Calculated properties

When LaCuO3 (space group R-3c) is calculated with PBEsol, the theoretical band gap is 0.0 eV. Experimentally, MoRe (phase not stated) at ambient pressure has a band gap of 0 eV (a metal, no gap). We ran PBE on rhombohedral MoRe (space group R-3m) (at a pressure of 16 GPa) and found that its theoretical band gap is 0.0 eV. Measurements on unstrained LaAlO3 (perovskite, R-3c) find a band gap of 5.6 eV. We ran GW (G0W0@PBEsol) on cubic LaAlO3 (space group Pm-3m) (-1.5% biaxial strain in the (110) plane) and found that its theoretical band gap is 4.8 eV. When Cu2MnPbS4 (space group I-42m) is calculated with MS2, the theoretical band gap is 0.0 eV. We ran PBE on cubic potassium niobate (space group Pm-3m) and found that its theoretical band gap is 1.6 eV. When cubic lithium aluminum hydride (space group P-43m) is calculated with WC, the theoretical band gap is 3.7 eV. Experiment gives Te (P3121) a band gap of 0.34 eV (crystalline Te). When trigonal tellurium is calculated with GW (G0W0@PBE), the theoretical band gap is 0.5 eV. Experimentally, HfO2 (amorphous) has a band gap of 5.7 eV (electron energy loss spectroscopy). When anatase hafnium oxide is calculated with B3LYP, the theoretical band gap is 6.4 eV. As measured, unstrained Si3N4 (cubic spinel, Fd-3m) has a band gap of 4.8 eV (powder, soft X-ray absorption and emission spectroscopy). We ran TPSS on beta-silicon nitride ((0001) plane strained biaxially by -1%) and found that its theoretical band gap is 4.3 eV. We ran r2SCAN on rhombohedral Ge4Si3C3 (space group R3m) (at a pressure of 3 GPa) and found that its theoretical band gap is 0.0 eV. When Cs2CuGaCl6 (space group P-3m1) is calculated with PBE0, the theoretical band gap is 3.5 eV. In experiments on unstrained WP2 (Cmc21), the band gap is 0 eV (a metal, no gap). When orthorhombic tungsten diphosphide (space group Cmc21) (uniaxial [100] strain of +1.2%) is calculated with PBE, the theoretical band gap is 0.0 eV. When SeS2 (space group C2) (+1% biaxial strain in the (010) plane) is calculated with PBE0, the theoretical band gap is 2.7 eV. When monoclinic Ta4VCN4 (space group Cm) is calculated with r2SCAN, the theoretical band gap is 0.0 eV. We ran PBE on BaPbO2S (space group P4/mmm) and found that its theoretical band gap is 0.0 eV. We ran r2SCAN on cubic cobalt hexafluorozirconate (space group Fm-3m) ((110) plane strained biaxially by +2%) and found that its theoretical band gap is 1.3 eV. When rhombohedral LiZn5O3F5 (space group R3m) is calculated with vdW-DF2, the theoretical band gap is 1.8 eV. We ran PBEsol on Ga2AlSb3 (space group Imm2) and found that its theoretical band gap is 0.4 eV. We ran PBE on orthorhombic Zn3STe2 (space group C222) ((001) plane strained biaxially by -1.2%) and found that its theoretical band gap is 1.0 eV. When monoclinic ordered NiGe0.125Si0.875 (space group Cm) ((001) plane strained biaxially by -1.5%) is calculated with PBEsol, the theoretical band gap is 0.0 eV. We ran RPBE on trigonal Nb3CN2 (space group P-3m1) and found that its theoretical band gap is 0.0 eV. When cubic Tl2TeCl6 (space group Fm-3m) is calculated with GW (G0W0@PBE), the theoretical band gap is 3.3 eV. When orthorhombic iridium(III) oxide (space group Pnma) is calculated with PBE, the theoretical band gap is 0.0 eV. We ran PBE on GaScN2 (space group P3m1) (on the lattice of GaAlN2) and found that its theoretical band gap is 3.0 eV.